Calculated properties

Experiment gives undoped CsGaS3 (P21/c) a band gap of 2.78 eV (powder, optical absorption edge). In substituting for Ga in CsGaS3 (P21/c) (1 in 8) was studied in PBEsol, where its theoretical largest spacing between adjacent energy levels near the Fermi level equals 2.352 eV and its theoretical HOMO-LUMO gap equals 2.352 eV.
Within PBEsol, Rb2Si2Se5 (C2/c) is found to have a theoretical electronic band gap of 2.42 eV.